Simulation summary

crystal & symmetry & case & method & remark & highest optical phonon frequency at Γ [cm^-1] & experiment \\
\hline
YScN2 & C2/m & +1.6% uniaxial strain along [100], other dimensions held & SevenNet-0 (machine-learned potential) & without LO-TO splitting & 605 & - \\
monoclinic hafnium zirconium rhenium silicide HfZrRe2Si2 & Pm & - & SevenNet-0 (machine-learned potential) & without LO-TO splitting & 434 & - \\
orthorhombic KInH2O2 & Amm2 & - & SevenNet-l3i5 (machine-learned potential) & without LO-TO splitting & 3699 & - \\
SiO2 & P6222 & +3% biaxial strain in the (10-10) plane, other dimensions held & Vashishta (force field) & without LO-TO splitting & 527 & unstrained SiO2 (rutile (stishovite), P42/mnm): highest zone-centre phonon 967 cm⁻¹ (Raman scattering) \\
tetragonal CoNiAl2 intermetallic & P4/mmm & (100) biaxial strain, ε = +2.4% & PET-OMAD-S (machine-learned potential) & without LO-TO splitting & 348 & - \\
hexagonal MgBi intermetallic & P-6m2 & (0001) biaxial strain, ε = +1% & DFT-PBEsol & without LO-TO splitting & 198 & - \\
tetragonal RuAl2 intermetallic & I4/mmm & uniaxial [100] strain of -1.5%, laterally clamped & MACE-MPA-0 (machine-learned potential) & without LO-TO splitting & 429 & - \\
wurtzite InAs & - & (0001) biaxial strain, ε = -2% & SevenNet-0 (machine-learned potential) & without LO-TO splitting & 195 & InAs (P63mc): highest zone-centre phonon 217.2 cm⁻¹ (nanostructure, 78 K, Raman scattering) \\